formula & symmetry & case & functional & remark & result & lab value \\
\hline
S1 Se4 Zn5 & P3m1 & electron transport & HSE06 + spin-orbit coupling & - & peak thermoelectric power factor per relaxation time at 300 K 1.5 ×10¹⁰ W/(m K² s); peak thermoelectric power factor per relaxation time at 600 K 3.7 ×10¹⁰ W/(m K² s); peak thermoelectric power factor per relaxation time at 900 K 6.3 ×10¹⁰ W/(m K² s) & - \\
gray tin (tin) & - & - & MS2 & - & mean atomic volume 35 Å^3/atom & volume 34.19 Å³/atom (diffraction) \\
LaRuIrSi2 & I-4m2 & - & DFT (r2SCAN) & - & absolute value of the nuclear quadrupole coupling constant of ruthenium 7.77 MHz; position of the highest-frequency peak in the ruthenium NQR spectrum 2.33 MHz; iridium electric field gradient (V_zz) 8.76 ×10²¹ V/m²; asymmetry parameter η of the Ir EFG tensor 0.00; absolute value of the nuclear quadrupole coupling constant of iridium 173 MHz; position of the highest-frequency peak in the iridium NQR spectrum 86.4 MHz & - \\
Fe3 Hf2 Zn1 & P6_3/mmc & - & r2SCAN + spin-orbit coupling & - & magneto-crystalline anisotropy energy density K_MCA 2.24 MJ/m³; magnetic anisotropy energy (MAE) 0.41 meV per magnetic atom & - \\
Ba6 I3 Ir1 Se2 & C2/m & - & r2SCAN+rVV10 & - & net spin moment 0.0 μB per atom & - \\
Ag1 Bi2 Cl1 Se3 & P2_1/m & - & HSE06 + spin-orbit coupling & - & thermoelectric power of the undoped crystal at 600 K 5 μV/K & - \\
Ga1 Pd1 Pt1 Ti1 & I-4m2 & - & DFT (r2SCAN) & - & platinum electric field gradient (V_zz) -4.27 ×10²¹ V/m²; asymmetry parameter η of the Pt EFG tensor 0.00 & - \\
Br8 K2 Np1 Sn1 & P2/m & - & r2SCAN+rVV10 & - & net spin moment 0.2 μB per atom & - \\
Bi1 Nb3 Ti4 & P4/mmm & - & DFT (r2SCAN) & The state that began with all its spins parallel has lost its moments, and lies 31 meV per spin above this order in r2SCAN, which is far less than parallel spins do in the model. So its spins don't follow the model, and none of these values can be relied on & Curie–Weiss temperature -198 K & - \\
V4InC2S & P-6m2 & - & DFT (r2SCAN) & - & universal anisotropy index A^U 0.17 & - \\
Ag1 Rh1 S2 & P2_1/m & p-type conduction & HSE06 + spin-orbit coupling & - & peak thermoelectric power factor per relaxation time at 300 K 19 ×10¹⁰ W/(m K² s); peak thermoelectric power factor per relaxation time at 600 K 41 ×10¹⁰ W/(m K² s); peak thermoelectric power factor per relaxation time at 900 K 57 ×10¹⁰ W/(m K² s) & - \\
Rb & Im-3m & - & PBE+D3 & - & single-crystal elastic constant C33 3.6 GPa; single-crystal elastic constant C44 2.3 GPa; single-crystal elastic constant C66 2.3 GPa & C44 1.7 GPa (bcc, 298 K) \\
Ir2 Pt3 Rh4 & C2/m & Ir-193 Mossbauer data & DFT (r2SCAN) & - & QS(Ir) -0.27 mm/s; iridium electric field gradient (V_zz) -1.70 ×10²¹ V/m²; asymmetry parameter η of the Ir EFG tensor 0.49 & - \\
Cu1 Fe1 Zn4 & Cmmm & - & r2SCAN + spin-orbit coupling & - & magnetic anisotropy energy (MAE) 0.20 meV per magnetic atom; anisotropy field B_a 2.9 T & - \\
Ir1 Y1 Zn1 & Cmcm & Ir-193 Mossbauer data & DFT (r2SCAN) & - & QS(Ir) 2.67 mm/s; iridium electric field gradient (V_zz) 15.5 ×10²¹ V/m²; asymmetry parameter η of the Ir EFG tensor 0.85 & - \\
F8 In2 Tl1 W1 & C2/m & - & r2SCAN+U shifted to the HSE06 gap & - & refractive index at 589 nm 1.47 & - \\
Ba2 Se3 Te1 & Immm & electron transport & r2SCAN + spin-orbit coupling & The undoped crystal's own electrons and holes change the coefficient by 10 μV/K or more up to 10²⁰ per cm³ at 300 K, up to 10²¹ at 600 K and up to 10²¹ at 900 K, and the second set's often at heavier doping and lower temperature too. Those values, of which some even have their sign reversed, hang on the overlap, and on giving electrons and holes the same relaxation time. r2SCAN can close a real gap. HSE06 gives these bands no gap & Seebeck coefficient at 900 K and a carrier concentration of 1e+20 cm⁻³ -2 μV/K; Seebeck coefficient at 900 K and a carrier concentration of 1e+21 cm⁻³ 2 μV/K & - \\
Co5 Fe3 Li8 O16 & P2/m & - & r2SCAN+U & - & E_hull 20 meV atom⁻¹ & - \\
strontium aluminate & P2_1 & titanium incorporated on the aluminum sublattice, 2a site (0.27, 0.65, 0.2), most favorable growth conditions for the defect & r2SCAN with HSE06 band edges & - & energy of formation for net charge 0 with the electron chemical potential at the VBM 1.44 eV & - \\
Pd9PtAu2 & P4/mmm & - & r2SCAN + spin-orbit coupling & - & Pt orbital magnetic moment (spin quantization axis along c) 0.207 Bohr magnetons; m_orb(Pt) for M ∥ [110] 0.253 Bohr magnetons; m_orb(Au) for M ∥ [110] 0.025 Bohr magnetons & - \\
KBiS2(10-14) [R-3m] on WSe2(0001) [P6_3/mmc] & - & - & r2SCAN+rVV10 with HSE06 band edges & this method missed its lab check & conduction band offset (KBiS2 relative to WSe2) 0.06 eV & - \\
AuBe12 & I4/mmm & 197Au Mössbauer spectrum & DFT (r2SCAN) & - & QS(Au) 0.73 mm/s; gold electric field gradient (V_zz) 6.84 ×10²¹ V/m²; asymmetry parameter η of the Au EFG tensor 0.00 & - \\
Al1 Au1 Cu4 & C2/m & - & DFT (r2SCAN) & - & gold electric field gradient (V_zz) 6.52 ×10²¹ V/m²; asymmetry parameter η of the Au EFG tensor 0.59; absolute value of the nuclear quadrupole coupling constant of gold 86.2 MHz; position of the highest-frequency peak in the gold NQR spectrum 45.5 MHz & - \\
tetragonal strontium bismuth tantalate & - & p-type conduction & HSE06 + spin-orbit coupling & - & Seebeck coefficient at 300 K and a carrier concentration of 1e+18 cm⁻³ 732 μV/K; Seebeck coefficient at 300 K and a carrier concentration of 1e+19 cm⁻³ 534 μV/K; Seebeck coefficient at 300 K and a carrier concentration of 1e+20 cm⁻³ 337 μV/K; Seebeck coefficient at 300 K and a carrier concentration of 1e+21 cm⁻³ 150 μV/K & - \\
O12 V5 & C2 & - & r2SCAN+U shifted to the HSE06 gap & - & α_direct at λ = 589 nm 6.9 per μm & - \\
Cd1 Ge1 Te4 Tl2 & I-42m & - & r2SCAN+rVV10 & - & one-dimensional r.m.s. amplitude of vibration of thallium atoms at 298 K 0.198 Å; one-dimensional r.m.s. amplitude of vibration of cadmium atoms at 298 K 0.161 Å; one-dimensional r.m.s. amplitude of vibration of germanium atoms at 298 K 0.123 Å; one-dimensional r.m.s. amplitude of vibration of tellurium atoms at 298 K 0.133 Å & - \\
O8 Sn1 Te3 & Ia-3 & tellurium on the tin site, under the most favorable growth conditions for the defect & r2SCAN with HSE06 band edges & further charges may be stable & energy of formation for net charge +1 with the electron chemical potential at the VBM -1.25 eV; energy of formation for net charge 0 with the electron chemical potential at the VBM 0.87 eV & - \\
zirconium selenite & P2_1/c & T = 300 K & DFT (r2SCAN) & - & lattice thermal conductivity 1.4 W m-1 K-1; k_L (no isotope scattering) 1.4 W m-1 K-1; polycrystalline lattice thermal conductivity (100 nm grain size) 1.3 W m-1 K-1; phonon thermal diffusivity 0.73 mm²/s; heat-capacity-weighted phonon–phonon linewidth in per cent of frequency 3.8 & - \\
Be2 F8 Fr3 & R-3m & - & DFT (r2SCAN) & - & Curie temperature (Tc) 39 K; magnon band width 550 meV; spin stiffness D 365 meV Å²; exchange constant A 0.58 pJ/m & - \\
ZrTi3Pd2 & P4mm & - & DFT (r2SCAN) & - & number of electrons outside the atoms per formula unit 0.20 & - \\
zinc-blende GeSi & F-43m & gadolinium incorporated on the silicon sublattice, under the most favorable growth conditions for the defect & r2SCAN with HSE06 band edges & - & defect formation energy E^f for a mid-gap Fermi level 3.83 eV & - \\
LaCu2F8 & C2 & - & DFT (r2SCAN) & - & E_hull 55 meV atom⁻¹; total density of states (TDOS) at E_F 0.17 per eV per atom; γ_band 4.4 mJ/(mol K²) & - \\